DFT results

[r2SCAN] Sn2Si4C5Ge (space group Cm): formation energy per atom = 0.26 eV/atom
[PBE] IrCoW5Mo (space group Pmm2): density of states N(E) averaged over approximately EF ± 0.4 eV = 1.108 states/eV per atom, spin polarization near the Fermi level = -6.08 %, largest on-site spin moment = 0.873 μB, Mo6CoIr–W6CoIr mixing energy (Pm-3 endmembers as reference) = -2.217 meV atom⁻¹
[PBEsol] L10 FeNi (space group P4/mmm), (110) face, t_film = 14.0 Å: density of states N(E) averaged over approximately EF ± 0.2 eV = 0.844 states/eV per atom, largest on-site spin moment = 2.897 μB
[PBE+D3(BJ)] GaInSeTe (space group P1), Br_Te defect (site 1 of 2), substitution level 1/8: a-axis length = 4.012 angstrom, lattice parameter b = 7.108 angstrom, unit-cell edge length c = 8.879 angstrom, average distance from the dopant site to its 3 nearest neighbors = 2.793 angstrom, ΔV_atom/V_atom = -0.174 %
[r2SCAN] Th2Al (space group I4/mcm): atomic volume = 28.2 Å³ per atom
[r2SCAN] ferroelectric lithium niobate, (11-20) face, t_film = 10.3 Å: mean nearest-neighbour (NN) spacing = 1.876 angstrom, extent of the slab's atomic coordinates along the surface normal = 9.603 angstrom, min. internuclear distance = 1.762 angstrom
[PBE] CuCoHf2Ge2 (space group R3m), (11-20) face, t_film = 8.2 Å: electron affinity = 4.11 eV
[LDA] SnSi5C4Ge2 (space group P1): density of states N(E) averaged over approximately EF ± 0.4 eV = 0.165 states/eV per atom
[r2SCAN] WMoGe2Si2 (space group Cmmm), (100) surface, 7.0 Å film: E_vac − EF = 4.34 eV
[LDA] gallium(II) sulfide (space group R-3m), 2D form, number of layers: 2: electron affinity = 4.13 eV
[PBE+D3(BJ)] SnZrN2Cl2 (space group C2/m), 2D form, number of layers: 2: calculated minimum vertical band gap = 1.610 eV
[PBEsol] Zn4Mg2S3Te3 (space group Cm), Ga_Zn defect (next to 1 S and 3 Te), substitution level 1/12: energy of substitution = 1.14 eV
[PBE] Sc2Lu2AsP3 (space group I4/mmm): formation energy per atom = -1.50 eV/atom
[PBE] wurtzite aluminum arsenide (space group P63mc): atomic volume = 23.5 Å³ per atom; vs measured: AlAs (F-43m): volume = 22.67 Å³/atom (diffraction)
[RPBE] Ni2Mo2W (space group C2/m), (100) face, t_film = 15.9 Å: E_vac − EF = 4.08 eV
[PBE] GaAuTe2 (space group R3m): atomic volume = 31.9 Å³ per atom
[rSCAN] SnPb2Se3 (space group P2/m), neutral Va_Se defect (site 2 of 4), 24-site supercell: calculated electronic gap between occupied and empty levels = 0.000 eV
[PBE] Na2PNbS6 (space group R3): ρ_calc = 2.316 g cm⁻³, mean nearest-neighbour (NN) spacing = 2.242 angstrom, a-axis length = 6.625 angstrom, unit-cell edge length c = 20.50 angstrom, mean Na–neighbor distance (3 nearest neighbors) = 2.773 angstrom
[PBE] Be4Ca2As3P (space group Cm): bulk elastic modulus = 73 GPa
[PBEsol] ZnCeSbO (space group P4/nmm), (100) face, t_film = 8.2 Å: E_vac − EF = 2.84 eV
[r2SCAN] epsilon-iron monosilicide (space group P213): calculated Eg = 0.32 eV; vs measured: band gap = 0.05 eV (B20, at low temperature, approximate)
[LDA] Sn2ZrS5Se (space group P3m1), As_Se defect, substitution level 1/4 (remark: doubtful: the moment doesn't fit the electron count, so bands are partly filled on this k-mesh): net spin magnetization integrated over the cell = 0.778 μB, largest on-site spin moment = 0.324 μB
[PBE+D3(BJ)] WNbS4 (space group P-6m2), Br_S defect (next to 3 W), substitution level 1/16: energy of substitution = 1.02 eV
[PBEsol] Cs3RbH4 (space group Pm-3m): bulk elastic modulus = 11 GPa
[PBEsol] Sn3Si7 (space group I-4m2), Al_Sn defect (next to 4 Sn), x_Al = 16.7%: density of states N(E) averaged over approximately EF ± 0.4 eV = 0.144 states/eV per atom
[PBE] Bi2Sb4Te5Se4, sheet (remark: doubtful: it includes the strain energy of another functional's geometry): formation energy per atom = -0.21 eV/atom
[PBEsol] Cs2Se (space group Pnma), neutral Se interstitial, 24-atom cell, Cs-rich: E_f = 3.13 eV
[LDA] hexagonal GaTe (space group P63/mmc), sheet, 3 layers: ionization potential (IP) = 4.84 eV; vs measured: GaTe (C2/m): ionisation energy = 4.95 eV
[PBEsol] In2PSb (space group R3m), (11-20) face, t_film = 6.6 Å: electron affinity = 4.60 eV
[MACE-MPA-0 (machine-learned potential)] HfTi2CN2 (space group Immm), (010) face, t_film = 8.9 Å: surface energy σ = 1.57 J/m2
[PBEsol] Ti2ZrPb3O9 (space group Pm), neutral Va_Pb defect (8-fold site), 30-atom host supercell, chemical potentials taken from the elemental phases: E_f = 3.67 eV
[PBEsol] ZnCdMgO3 (space group Imm2), neutral Va_Cd defect, 30-site supercell: net spin magnetization integrated over the cell = 2 μB, largest on-site spin moment = 0.271 μB